r²SCAN+D3(BJ) predicts that Cu_Mg in magnesium metagermanate ilmenite (sublattice concentration 1/8) has a calculated largest energy gap near the Fermi level of 2.762 eV and a calculated energy gap between occupied and unoccupied states of 0.000 eV. As measured, undoped MgGeO3 (Pbca) has an optical gap of 5.68 eV (polycrystal, 295 K, diffuse reflectance).

r²SCAN predicts that Cd_Al (site 2 of 2) in AlGaInSb3 (space group Pm) (sublattice concentration 1/4) has a calculated largest energy gap near the Fermi level of 0.359 eV and a calculated energy gap between occupied and unoccupied states of 0.000 eV.